Simulation summary

According to DFT (r2SCAN), Sn2SeTe [Cm] has an average volume per atom of 30.6 Å³ per atom.
According to DFT (PBE), SnSi₂ [C2/m] (+2% [001] uniaxial strain) has an average volume per atom of 25.3 Å³ per atom.
At the modified Tersoff (force field) level, R8 elemental silicon (remark: doubtful: it relaxed to a cell whose proportions differ from the given one's by over 8%) shows an average volume per atom of 17.8 Å³ per atom. As measured, Si (Fd-3m) has a volume of 20.02 Å³/atom (diffraction).
According to revPBE, ZrGeSi₂O₈ [C2] has an average volume per atom of 18.9 Å³ per atom.
According to DFT (r2SCAN), Ag₂SrSnS₄ [C2/m] has an average volume per atom of 21.6 Å³ per atom.
According to DFT (LDA), In₂TeP [Ama2] has an average volume per atom of 25.5 Å³ per atom.
According to MACE-MPA-0 (machine-learned potential), ordered Zr₀.₅Ti₀.₅VN₂ [P2/m] ((001)-plane biaxial strain: +2.4%) has an average volume per atom of 10.0 Å³ per atom.
According to MACE-MPA-0 (machine-learned potential), ZrWN2 [P-3m1] has an average volume per atom of 11.2 Å³ per atom.
At the PET-OMAD-S (machine-learned potential) level, CoV₂Se₄ [C2/m] (-1% [100] uniaxial strain) shows an average volume per atom of 15.9 Å³ per atom.
According to PET-OMat-S (machine-learned potential), CsCl-type ruthenium monosilicide [Pm3̄m] ((001)-plane biaxial strain: -2%) has an average volume per atom of 12.3 Å³ per atom.
At the PET-OMat-S+D3(BJ) (machine-learned potential) level, ordered Sc₀.₅Ga₀.₅N [R3̄m] shows an average volume per atom of 10.4 Å³ per atom.
At the DFT (PBEsol) level, Sc₅GaN₆ [C2/m] shows an average volume per atom of 10.9 Å³ per atom.
According to PW91, SrAl₂Si₂ [P3̄m1] (at p = 2 GPa) has an average volume per atom of 22.1 Å³ per atom.
At the DFT (PBE) level, TbNiGaSi [I41/amd] shows an average volume per atom of 17.3 Å³ per atom.
According to RPBE, BaLaFe2O6 [Fm-3m] (no spin) has an average volume per atom of 11.8 Å³ per atom.
At the DFT (LDA) level, CdSiN₂ [P6̄m2] shows an average volume per atom of 13.5 Å³ per atom.
At the PET-OMat-S (machine-learned potential) level, In₂Al₄PAs₅ [P3m1] shows an average volume per atom of 20.0 Å³ per atom.
According to DFT (r2SCAN), ordered In₀.₇₅Ga₀.₂₅N [P3m1] has an average volume per atom of 14.6 Å³ per atom.
According to SevenNet-0 (machine-learned potential), BeHgZn₂Te₄ [C2] ((001)-plane biaxial strain: +0.8%) has an average volume per atom of 29.5 Å³ per atom.
According to PET-OMat-S+D3(BJ) (machine-learned potential), TiHfS2Se2 [P3m1] has an average volume per atom of 21.3 Å³ per atom.
At the DFT (PBEsol) level, BNbO4 [I41/amd] shows an average volume per atom of 8.8 Å³ per atom. As measured, it has a volume of 8.81 Å³/atom (diffraction).
At the SevenNet-l3i5 (machine-learned potential) level, Cu₄NH [P4̄3m] shows an average volume per atom of 10.8 Å³ per atom.
At the DFT (PBE) level, TbFeB2C2 [I4/mmm] shows an average volume per atom of 9.6 Å³ per atom.
According to DFT (PBEsol), Cs2BaSnI6 [P4/m] has an average volume per atom of 49.8 Å³ per atom.
At the AM05 level, hcp Ag [P63/mmc] (started as hcp) shows an average volume per atom of 16.7 Å³ per atom. As measured, it has a volume of 17.81 Å³/atom (diffraction).
At the PET-OMat-S (machine-learned potential) level, rock salt scandium monoantimonide [Fm3̄m] shows an average volume per atom of 25.6 Å³ per atom. Experiment gives it a volume of 24.87 Å³/atom (diffraction).
According to DFT (PBEsol), SrAlGeH [P3m1] has an average volume per atom of 18.8 Å³ per atom.
According to PBE+D3(BJ), ordered WReS₂.₅Se₁.₅ [P3m1] has an average volume per atom of 17.9 Å³ per atom.
At the DFT (PBEsol) level, ordered In₀.₅Ga₀.₅Se₀.₂₅Te₀.₇₅ [Fmm2] shows an average volume per atom of 27.6 Å³ per atom.
At the DFT (PBE) level, ScAl₃O₆ [P3̄m1] (at p = 4 GPa) shows an average volume per atom of 9.8 Å³ per atom.
At the MACE-MPA-0 (machine-learned potential) level, WC-type niobium(III) nitride [P6̄m2] (-1% [0001] uniaxial strain) shows an average volume per atom of 10.9 Å³ per atom. In the lab, unstrained NbN (P-6m2) shows a volume of 10.44 Å³/atom (diffraction).
At the DFT (LDA) level, alpha-Si3N4 [P31c] (+0.8% biaxial strain in the (0001) plane) shows an average volume per atom of 10.5 Å³ per atom. When unstrained Si3N4 (P31c) is measured, the volume is 10.49 Å³/atom (diffraction).